HSE06+SOC predicts that Cu3 O1 P1 Se3 [Cm, monoclinic] has a undoped Seebeck coefficient (third, 600 K) of 86 μV/K.

r²SCAN predicts that Au4 La1 Pd8 [I4/mmm, tetragonal] has a quadrupole coupling size (Au) of 160 MHz and a highest NQR line (Au) of 86.7 MHz.

HSE06+SOC gives positive charge carriers (holes) in tantalum dioxide [I41/a, tetragonal] a highest power factor over relaxation time (300 K) of 6.1 ×10¹⁰ W/(m K² s), a highest power factor over relaxation time (600 K) of 16 ×10¹⁰ W/(m K² s) and a highest power factor over relaxation time (900 K) of 21 ×10¹⁰ W/(m K² s).

r²SCAN predicts that the 193Ir Mössbauer parameters of F1 Ir2 La4 [Fd-3m, cubic] has a quadrupole splitting (Ir) of 0.14 mm/s, a field gradient Vzz (Ir) of 0.93 ×10²¹ V/m² and a field gradient's asymmetry (Ir) of 0.00.

HSE predicts that Si on Al's site next to interstitial H in rhombohedral LaAlO3 [R-3c] (remark: Si_Al–H_i(+2) is lower with its parts further apart) has a binding energy (positive if they attract) (Si_Al(+1) + H_i(+1) → Si_Al–H_i(+2)) of -0.25 eV.

G0W0@r2SCAN gives beta-silver iodide [P63mc, hexagonal] (using the r2SCAN-rVV10 relaxed structure) a calculated band gap of 3.1 eV. Measurements on AgI (P63mc) find a band gap of 2.8 eV.

r²SCAN predicts that the 197Au Mössbauer parameters of Al2 Au1 Ba1 Ge1 [I4mm, tetragonal] has a quadrupole splitting (Au) of 0.48 mm/s, a field gradient Vzz (Au) of 4.52 ×10²¹ V/m² and a field gradient's asymmetry (Au) of 0.00.

r2SCAN+rVV10 gives La6OsPt2Cl3 [C2/m] a field gradient Vzz (Os) of -12.4 ×10²¹ V/m², a field gradient's asymmetry (Os) of 0.13, a quadrupole coupling size (Os) of 257 MHz and a highest NQR line (Os) of 129 MHz.

HSE06+SOC predicts that Ba2 Bi2 Ca1 [Cmc21, orthorhombic] has a undoped conductivity over relaxation time (600 K) of 0.00038 ×10¹⁸ per Ω m s and a undoped conductivity over relaxation time (900 K) of 0.015 ×10¹⁸ per Ω m s.

r²SCAN predicts that Ti2IrAu2 [Cmmm] has a field gradient Vzz (Ir) of -2.03 ×10²¹ V/m² and a field gradient's asymmetry (Ir) of 0.12.

GW (G0W0@r2SCAN) gives Sr2CoTaO6 [Fm-3m] a calculated least direct gap of 2.89 eV, a calculated band gap with spin-orbit coupling of 2.86 eV and a calculated least direct gap with spin-orbit coupling of 2.86 eV.

r²SCAN gives In1 Ir2 Ni1 Zn2 Zr3 [Amm2, orthorhombic] a field gradient Vzz (Ir) of 32.2 ×10²¹ V/m² and a field gradient's asymmetry (Ir) of 0.19.

r2SCAN with HSE06 band edges predicts that a Nb dopant on a Hf site (Nb_Hf) in Hf2 N2 Se1 [P63/mmc, hexagonal] (Δμ at the growth limit of lowest defect ΔHf) has a formation energy with Fermi level at valence band top (charge +1) of -0.59 eV and a formation energy with Fermi level at valence band top (charge 0) of 0.86 eV.

r2SCAN+SOC gives Fe2 La1 Si2 Y1 [P4mm, tetragonal] an orbital moments (spins along [110], Fe) of 0.069 μB and an orbital moments (spins along [1 −1 0], Fe) of 0.055 μB.

r2SCAN with HSE06 band edges gives a Ni dopant on a Mg site (Ni_Mg) in pseudobrookite-type magnesium dititanate (Δμ at the growth limit of lowest defect ΔHf) a formation energy with Fermi level in mid gap of 0.32 eV.

r2SCAN+SOC predicts that conduction-band electrons in barium thiosilicate [Pnma, orthorhombic] has a highest power factor over relaxation time (900 K) of 29 ×10¹⁰ W/(m K² s).

HSE06+SOC gives holes in CdO [P3m1] a Seebeck coefficient at 600 K (doping 1e+18 per cm³) of 723 μV/K, a Seebeck coefficient at 600 K (doping 1e+19 per cm³) of 525 μV/K, a Seebeck coefficient at 600 K (doping 1e+20 per cm³) of 330 μV/K and a Seebeck coefficient at 600 K (doping 1e+21 per cm³) of 158 μV/K.

r2SCAN with HSE06 band edges gives a Ba interstitial (Ba_i) in NZP-type BaZr4(PO4)6 (Δμ at the growth limit of lowest defect ΔHf) (remark: further charges may be stable) a formation energy with Fermi level in mid gap of -1.28 eV.

r2SCAN+SOC gives La2MnPt9 [P4/mmm] an orbital moments (spins along a, Mn) of 0.029 μB and an orbital moments (spins along b, Mn) of 0.025 μB.

HSE06 with a spin-orbit shift predicts that PbFI on Bi2Te3 has a calculated lower sheet's gap of 0.439 eV and a calculated upper sheet's gap of 2.692 eV.

r²SCAN predicts that Ag1 Au1 La1 Y1 [Amm2, orthorhombic] has a field gradient's asymmetry (La) of 0.06.

r2SCAN with HSE06 band edges predicts that Co on Al's site in La4Al2O9 [P21/c] (site 4e at 0.15 0.19 0.62) has a transition level below conduction band (-2/-3) of 0.16 eV.

r2SCAN+SOC predicts that Au1 Fe1 O4 [I41md, tetragonal] has an orbital moments (spins along c, Fe) of 0.019 μB and an orbital moments (spins along [1 −1 0], Fe) of 0.019 μB.

r2SCAN+SOC predicts that Co1 Fe1 La1 Si2 [I-4m2, tetragonal] has a magnetic anisotropy constant of 0.56 MJ/m³ and a magnetic anisotropy energy of 0.14 meV per magnetic atom.